Lattice constant c, by material and method

### Ti5Ga4 (P63/mcm)
| source | value | notes |
|---|---|---|
| experiment | 5.452 Å | Ti5Ga4 type |
| DFT-r2SCAN | 5.396 Å | calculated |
| DFT-PBEsol | 5.331 Å | calculated |

### NaAgF4 (I4/mcm)
| source | value | notes |
|---|---|---|
| experiment | 10.56 Å | powder diffraction |
| DFT-r2SCAN | 10.42 Å | calculated |

### alpha-Cd3As2 (I41/acd)
| source | value | notes |
|---|---|---|
| experiment | 25.48 Å | α, body-centered tetragonal, single crystal, X-ray Weissenberg photographs |
| experiment | 25.427 Å | 100 K, diffraction |
| r2SCANh | 25.3 Å | calculated |
| PBE0 | 25.4 Å | calculated |
| DFT-PBE | 25.95 Å | calculated |
| DFT-PBEsol | 25.43 Å | calculated |
| DFT-r2SCAN | 25.62 Å | calculated |

### NdRuAsO (P4/nmm)
| source | value | notes |
|---|---|---|
| experiment | 8.288 Å | ZrCuSiAs type, tetragonal, 300 K, powder XRD |
| DFT-PBEsol | 8.136 Å | calculated |